Calculated properties

Formula & Symmetry & Case & Theory & Remark & Result & experiment \\
\hline
CoAuAgIn & I-4m2, tetragonal & - & WC & - & magnetization M 0.00 μB per atom & - \\
Y2ScZn6Al6 & Fmmm, orthorhombic & under uniaxial strain of +2.4% in the [001] direction, other dimensions fixed & LDA & - & density of states within about 0.4 eV of the Fermi energy 0.299 states/eV per atom & - \\
HfSn2NbS8 & C2/m, monoclinic & - & PBEsol & - & ΔE_f -0.81 eV atom⁻¹ & - \\
Mo2InC & R3m, rhombohedral & - & PET-OMAD-S (machine-learned potential) & - & cell volume per atom 14.4 Å³/atom & - \\
Ta7Cu6 & R-3m, rhombohedral & (0001) in-plane biaxial strain of +0.5% & PET-MAD-S 1.6 (machine-learned potential) & - & cell volume per atom 15.0 Å³/atom & - \\
Ca2TaSnO6 & R3, rhombohedral & - & HSE06 & - & density of states within about 0.2 eV of the Fermi energy 0.259 states/eV per atom & - \\
monoclinic RbCN & Cc & at 0.5 GPa & PBEsol & - & Debye temperature Θ_D from the average sound velocity 155.2 K & - \\
V4W & I4/m, tetragonal & - & PET-OMat-S (machine-learned potential) & without LO-TO splitting & highest phonon wavenumber at q = 0 (without LO–TO splitting) 246 1/cm & - \\
NaCoRhF6 & P312, trigonal & - & PET-OMat-S (machine-learned potential) & - & lowest zone-centre optic mode frequency (negative when imaginary) 116.5 1/cm & - \\
WTiSn2Se8 & C2/m, monoclinic & +1% (001) biaxial strain, out-of-plane dimension fixed & vdW-DF-C09 & doubtful: the average over energy may be far from the value at the Fermi level itself, and can even change the other way & density of states within about 0.4 eV of the Fermi energy 0.516 states/eV per atom & - \\
SrAu2GaAl & I-4m2, tetragonal & - & HSE06 & doubtful: it includes the strain energy of another functional's geometry & ΔE_f -0.60 eV atom⁻¹ & - \\
C10H5ClO3 & P-1, triclinic & under an applied pressure of 4 GPa & r2SCAN+D3(BJ) & - & calculated electronic band gap 2.38 eV & - \\
CaLaAuSSe2 & Cmcm & at 4 GPa & r2SCAN & - & cell volume per atom 23.4 Å³/atom & - \\
Rb3CrTe4 & I-43m, cubic & (001) in-plane biaxial strain of -1% & PBEsol & - & magnetization M 0.12 μB per atom & - \\
UCo2Ge2 & I4/mmm & +1.6% biaxial strain in the (001) plane & HSE06 & doubtful & cell volume per atom 17.1 Å³/atom & unstrained UCo2Ge2 (I4/mmm): volume 15.81 Å³/atom (diffraction) \\
GaAlPAs & P3m1, trigonal & (0001) in-plane biaxial strain of -1.5% & PBEsol+D3(BJ) & - & electron effective mass m* 0.25 m₀ & - \\
C8H7IO2Ru & P-1 & - & HSE06+D3(BJ) & - & calculated electronic band gap 3.44 eV & - \\
CH7F5N6O2S & P-1 & at 3 GPa & HSE06+D3(BJ) & - & electron effective mass m* 5.94 m₀ & - \\
K3BiAs6Se12 & P-3, trigonal & uniaxial [1-100] strain of -1% & PBEsol & doubtful & electron effective mass m* 0.30 m₀ & - \\
Sn2Cd3SeTe4 & Cm, monoclinic & - & PET-MAD-S 1.6 (machine-learned potential) & - & arithmetic mean of the Voigt and Reuss shear moduli 4.28 GPa; VRH Young's modulus 12.17 GPa; Voigt-Reuss-Hill Poisson ratio ν_VRH 0.423; longitudinal acoustic velocity (polycrystalline average) 2.447 km s⁻¹; transverse elastic wave velocity in the polycrystal 0.895 km s⁻¹; Debye temperature Θ_D from the average sound velocity 91.46 K & - \\
Ba2CoAgN2 & Pmmm, orthorhombic & - & MACE-MPA-0 (machine-learned potential) & - & ΔE_f -0.26 eV atom⁻¹ & - \\
Ta2CoNiSi2 & R-3m, rhombohedral & - & PBEsol & - & density of states within about 0.2 eV of the Fermi energy 0.871 states/eV per atom; arithmetic mean of the Voigt and Reuss shear moduli 67.32 GPa; VRH Young's modulus 180.6 GPa; single-crystal elastic constant C11 272.7 GPa; single-crystal elastic constant C12 140.2 GPa; single-crystal elastic constant C13 150.5 GPa & - \\
Pb4MnSe2Te3 & I4mm, tetragonal & - & PBEsol & not the ground state; doubtful: the gap is so narrow that the bands may be inverted & hole conductivity effective mass (directional harmonic mean) 0.334 m₀ & - \\
CrGaB2O6 & R-3, rhombohedral & ↑↑↓ & r2SCAN & - & magnetization M 0.10 μB per atom & - \\